Simulation summary

compound; symmetry; case; method; remark; result; measured
monoclinic MgAu₂SnSSe₃; Cm, monoclinic; -; PET-OMat-S (machine-learned potential); -; E_f -0.39 eV atom⁻¹; -
orthorhombic Cs₂CaS₂; Ibam, orthorhombic; -; PET-OMat-S (machine-learned potential); -; volume 38.9 A^3/atom; -
orthorhombic MnWB₄; Immm, orthorhombic; -; vdW-DF-C09; doubtful: it includes the strain energy of another functional's geometry; enthalpy of mixing ΔH_mix from the P6/mmm end members MnB₂ and WB₂ 1.364 meV per atom; -
YPdSn; P-62m; -; vdW-DF-cx; -; electronic density of states near the Fermi level (within about 0.2 eV) 0.378 states/eV per atom; -
ScCu2GaO4; P-3m1; -; GGA-PBEsol; -; "c33 440.7 GPa; c44 22.89 GPa; Poisson's ratio from the Hill-averaged bulk and shear moduli 0.353; polycrystalline longitudinal sound velocity 6.401 km/s; polycrystalline transverse sound velocity 3.052 km/s; Debye temperature from elastic constants 449.1 K"; -
monoclinic Pb₄Cd₂S₃Se₃; C2/m, monoclinic; +2.25% uniaxial strain along [010], other dimensions held; HSE06 hybrid DFT; without LO-TO splitting; maximum zone-center phonon frequency (no LO-TO splitting) 202 1/cm; -
rhombohedral TiTaC₂; R3m, rhombohedral; -; SevenNet-0 (machine-learned potential); -; lowest zone-center optical phonon frequency (negative if imaginary) 146.8 1/cm; -
monoclinic Hf₂ZrSnSe₈; C2/m, monoclinic; -; vdW-DF; doubtful: it includes the strain energy of another functional's geometry; E_f -1.08 eV atom⁻¹; -
cubic ZrRhP; F4̄3m, cubic; -; r2SCAN meta-GGA; -; "theoretical density 7.063 g cm⁻³; average nearest-neighbour interatomic distance 2.581 Å; lattice parameter along the a axis 5.960 Å; mean bond length between the P site and its 4 nearest neighbours 2.581 Å"; -
τ-MnAl; P4/mmm; -; r2SCAN meta-GGA; -; "lattice parameter along the a axis 2.714 Å; lattice parameter c 3.653 Å; theoretical density 5.055 g cm⁻³; average nearest-neighbour interatomic distance 2.649 Å; average distance between Al and its 12 nearest neighbours 2.671 Å"; "a = 2.773, c = 3.608 Å (powder, synchrotron X-ray diffraction); MnAl (τ (L1_0), P4/mmm): density = 5.2 g/cm³"
HfAlB4; P6/mmm; 2 + 2 superlattice; GGA-PBEsol; -; volume 9.1 A^3/atom; -
PdNiCuIn; I-4m2; -; r2SCAN meta-GGA; -; E_f -0.23 eV atom⁻¹; -
Zr2NbTaN4; Pmm2; -; WC; -; electronic density of states near the Fermi level (within about 0.2 eV) 0.420 states/eV per atom; -
rhombohedral Hg₂Zn₂Se₃Te; R3m, rhombohedral; -; r2SCAN meta-GGA; -; lowest zone-center optical phonon frequency (negative if imaginary) 18.08 1/cm; -
rhombohedral InGaZnO₄; R3m, rhombohedral; +1.5% shear strain between [0001] and [11-20]; GW (G0W0@r²SCAN); -; calculated bandgap energy 3.10 eV; unstrained InGaZnO4 (R-3m): band gap = 3.5 eV (single crystal)
IrPdO4; Cmmm; +2.25% biaxial strain in the (001) plane, other dimensions held; r2SCAN meta-GGA; -; "average nearest-neighbour interatomic distance 1.976 Å; smallest first-neighbour distance of palladium 2.036 Å; longest Pd–neighbour distance in the first coordination sphere 2.067 Å"; -
BaZrAg; P4/nmm; -; r2SCAN meta-GGA; -; volume 31.0 A^3/atom; -
cubic Mg₂AuAg; Fm3̄m, cubic; started as I4/mmm; r2SCAN meta-GGA; -; "theoretical density 8.322 g cm⁻³; average nearest-neighbour interatomic distance 2.840 Å; lattice parameter along the a axis 6.558 Å; minimum distance from Au to any other atom 2.840 Å"; -
Ga5PAsSb3; R3m; +1% uniaxial strain along [11-20]; r2SCAN meta-GGA; -; "lattice parameter c 51.14 Å; theoretical density 5.237 g cm⁻³; average nearest-neighbour interatomic distance 2.506 Å; smallest first-neighbour distance of gallium 2.361 Å; longest Ga–neighbour distance in the first coordination sphere 2.661 Å; average strain perpendicular to the loading direction -0.261 %"; -
Ga4PAsSb2; P-4m2; -; r2SCAN meta-GGA; -; conduction-band effective mass 0.04 m0; -
hexagonal MgMoN₂; P6₃/mmc, hexagonal; +2.4% biaxial strain in the (11-20) plane; r2SCAN meta-GGA; -; strain along the (112̄0) plane normal -0.986 %; -
monoclinic LiHg₂TlSe₃S; Cm, monoclinic; -; PET-MAD-S 1.6 (machine-learned potential); -; E_f -0.51 eV atom⁻¹; -
Co8N; Fm-3m; on the lattice of Mn8N; GGA-PBEsol; -; "electronic density of states near the Fermi level (within about 0.2 eV) 1.128 states/eV per atom; electron spin polarization in an energy window around E_F -54.16 %; largest on-site spin moment 1.931 μ_B"; -
In2AlGa3N6; P1; -; GGA-PBEsol; without LO-TO splitting; maximum zone-center phonon frequency (no LO-TO splitting) 685 1/cm; -